compound & space group & case & measured & functional & remark & result \\
\hline
TiAu2 & I4/mmm & - & - & PBE+D3 & - & Ti spin moment 0.41 μ_B \\
BaMnO3 & P63mc, no. 186 & - & - & PBE+D3 & - & calculated smallest direct band-gap energy Eg,dir 2.03 eV \\
K & Im-3m, no. 229 & - & longitudinal speed of sound 2.275 km/s (298 K, quasi-isotropic), transverse speed of sound 1230 m/s (bcc), Debye temperature 89 K (0 K, calorimetric, low-temperature limit) & r2SCAN meta-GGA & - & longitudinal acoustic velocity (vL) 2.47 km s⁻¹; transverse sound speed cT 1.23 km s⁻¹; θD 91.1 K \\
orthorhombic LuFeO3 & - & - & a = 5.547, b = 7.565, c = 5.213 Å (diffraction, on the paper's own axes) & r2SCAN+U & - & a 5.553 Å; cell length b 7.588 Å; c-axis length 5.204 Å \\
monoclinic GeP & C2/m, no. 12 & structure from r2SCAN with the rVV10 vdW correction & band gap 0.9 eV & G₀W₀@r2SCAN & - & calculated Eg 1.2 eV \\
rhombohedral Bi2Te3 & R-3m, no. 166 & - & volume 33.95 Å³/atom (diffraction) & BLYP & it relaxed far from the starting structure & volume 59 Å3/atom \\
OsGe2 & C2/m, no. 12 & - & - & revPBE+D3 & - & formation enthalpy -0.2 eV/atom \\
Zr2Ag & I4/mmm & - & - & PBE+D3 & - & formation enthalpy -0.1 eV/atom \\
cubic UO2 & - & - & band gap 1.87 eV (approximate value) & r2SCAN+D4 & - & calculated Eg 0.4 eV \\
tetragonal LiLuF4 & - & - & - & revPBE+D3 & - & volume 12 Å3/atom \\
rhombohedral LiNbO3 & R3c, no. 161 & - & shear modulus 68 GPa, Young's modulus 170 GPa, Poisson's ratio 0.25, C11 203 GPa (single crystal, constant field), C12 54.72 GPa (single crystal, 299 K), C13 75 GPa (single crystal) & r2SCAN0 & - & polycrystalline shear modulus G 73.8 GPa; E_iso 185 GPa; Poisson's ratio (polycrystalline average) 0.252; elastic tensor component C11 222 GPa; elastic tensor component C12 63.3 GPa; elastic tensor component C13 72.5 GPa \\
Ti3GeC2 & P63/mmc & - & highest zone-centre phonon 664 cm⁻¹ (highest Raman-active mode, A1g, Raman spectroscopy) & vdW-DF-cx & without LO-TO splitting & ω_max(Γ) 676 cm^-1 \\
Zn2MoO4(TeO3) & P21 & on the r2SCAN structure & - & G₀W₀@r2SCAN, plus r2SCAN's shift by spin-orbit coupling & - & calculated smallest direct band-gap energy Eg,dir 5.77 eV \\
BaSm2Ti4O12 & Pm, no. 6 & - & - & RPBE & - & a 12.429 Å; cell length b 7.708 Å; c-axis length 23.349 Å; β angle 91.10 degrees \\
cubic NbC & - & - & volume 11.16 Å³/atom (diffraction) & optB88-vdW & - & volume 11 Å3/atom \\
rock-salt AgF & Fm-3m & - & formation enthalpy -50 kcal/mol & r2SCAN+D4 & - & formation enthalpy -1.1 eV/atom \\
cubic KZnF3 & - & - & bulk modulus 79.97 GPa (perovskite, 295 K, adiabatic, ultrasonic pulse) & BLYP & - & incompressibility 66 GPa \\
cubic BaF2 & - & - & a = 6.2 Å (298 K) & HSE06+D3 & - & a 6.149 Å \\
A15 Mo3Si & - & - & Young's modulus 295 GPa (A15), C11 505 GPa (single crystal, nanoindentation) & SCAN & - & polycrystalline shear modulus G 134 GPa; E_iso 344 GPa; Poisson's ratio (polycrystalline average) 0.285; elastic tensor component C11 492 GPa; elastic tensor component C12 153 GPa; elastic tensor component C13 153 GPa \\
TlTaS3 & Pnma, no. 62 & - & a = 9.228, b = 3.503, c = 14.209 Å (diffraction, on the paper's own axes) & rVV10 & - & a 9.336 Å; cell length b 3.547 Å; c-axis length 14.448 Å \\
MgAl2O4 spinel & Fd-3m, no. 227 & - & shear modulus 109 GPa (spinel), Young's modulus 271 GPa (cubic, 293 K, polycrystal average from single-crystal data), Poisson's ratio 0.268 (cubic, polycrystal, 293 K, isotropic average from single-crystal data), C11 292.2 GPa (spinel, single crystal, 300 K), C12 153 GPa (spinel, single crystal, 298 K) & PBE+D3 & - & polycrystalline shear modulus G 98.4 GPa; E_iso 252 GPa; Poisson's ratio (polycrystalline average) 0.278; elastic tensor component C11 263 GPa; elastic tensor component C12 152 GPa; elastic tensor component C13 152 GPa \\
BiCuOSe & P4/nmm & - & bulk modulus 83 GPa (powder, synchrotron XRD in diamond anvil cell) & revTPSS & - & incompressibility 88 GPa \\
chalcopyrite ZnSnP2 & - & - & electronic permittivity 8.08 (chalcopyrite, 300 K) & r2SCAN meta-GGA & - & high-frequency dielectric constant 10.5 \\
baghdadite (Ca3ZrSi2O9) & - & - & - & DFT-LDA & - & a 7.273 Å; cell length b 10.050 Å; c-axis length 10.254 Å; β angle 91.01 degrees \\